According to Stillinger-Weber (force field), orthorhombic ordered ZnS0.8Te0.2 (space group Imm2, no. 44) has a cell volume per atom of 21.7 Å3/atom. At the WC level, orthorhombic ScSbO4 (space group Cmmm, no. 65) ((010) in-plane biaxial strain of -3%) shows a strain energy of 41.55 meV/atom and an average in-plane stress (σ_xx + σ_yy)/2 (tensile > 0) of -19.75 GPa. According to HSE06, cubic NbMn4Pb (space group F-43m, no. 216) has a magnetic moment of 2.30 μB per atom. According to MACE-MPA-0+D3(BJ) (machine-learned potential), monoclinic AsSBr (space group P2_1/m, no. 11) (remark: without LO-TO splitting) has a highest-frequency Γ mode without LO–TO splitting of 318 1/cm. At the r2SCAN+rVV10+SOC level, In4AlSb5 (space group R3m) shows a calculated smallest direct gap of 0.178 eV. At the r²SCAN level, Sr2GaBiO6 (space group C2/m) shows an electron effective mass m* of 0.45 m_0. At the r²SCAN level, trigonal Hf2Ru (space group P-3m1, no. 164) shows a density ρ of 13.89 g/cm3, a mean distance to the closest neighbouring atom of 2.788 Å, an a of 4.729 Å, a lattice constant c of 5.657 Å and a mean distance between the hafnium site and the 8 closest atoms of 2.883 Å. At the PET-MAD-S 1.6+D3(BJ) (machine-learned potential) level, zinc blende gallium(III) antimonide (space group F-43m, no. 216) ((111) in-plane biaxial strain of -1.2%) shows a cell volume per atom of 27.9 Å3/atom. According to HSE06+D3(BJ), monoclinic Sb2Se2S (space group C2/m, no. 12) (remark: doubtful: the gap is so narrow that the bands may be crossed or inverted) has a calculated band gap of 0.06 eV. In the lab, Sb2Se2S (alloy, Pnma) shows a band gap of 1.25 eV (nanostructure, optical absorption). At the LDA level, monoclinic SbInTe3 (space group P2_1/m, no. 11) shows an E_form of -0.19 eV per atom. At the PBEsol level, monoclinic ordered Cs0.5K1.5AuAs (space group Pm, no. 6) shows an electron effective mass m* of 0.31 m_0. According to PET-MAD-S 1.6+D3(BJ) (machine-learned potential), tetragonal K4InI5 (space group I4/m, no. 87) has a Voigt–Reuss–Hill shear modulus of 6.69 GPa, a Young's modulus (Voigt–Reuss–Hill average) of 17.30 GPa, a stiffness matrix element C11 of 31.51 GPa, a stiffness matrix element C12 of 7.25 GPa, a stiffness matrix element C13 of 2.49 GPa and a stiffness matrix element C33 of 37.29 GPa. At the LDA level, hexagonal TiRu3 (space group P6_3/mmc, no. 194) shows a density of states within about 0.2 eV of the Fermi energy of 1.153 states/eV per atom. At the HSEsol level, wolframite-type nickel(II) molybdate (under uniaxial strain of +2.4% in the [100] direction) (remark: not the ground state) shows a magnetic moment of 0.33 μB per atom. At the r2SCAN+rVV10 level, trigonal LiMn3S4F2 (space group P-3m1, no. 164) (under uniaxial strain of +1% in the [11-20] direction) shows a density of states within about 0.2 eV of the Fermi energy of 0.264 states/eV per atom, a spin polarization ratio near the Fermi energy of 94.09 %, a maximum atom-resolved spin moment of 4.155 Bohr magnetons, a strain energy of 0.406 meV/atom and a σ (uniaxial, tension positive) of 0.866 GPa. According to HISS+SOC, Ge4PbC3 (space group P3m1) has a density of states within about 0.2 eV of the Fermi energy of 0.094 states/eV per atom.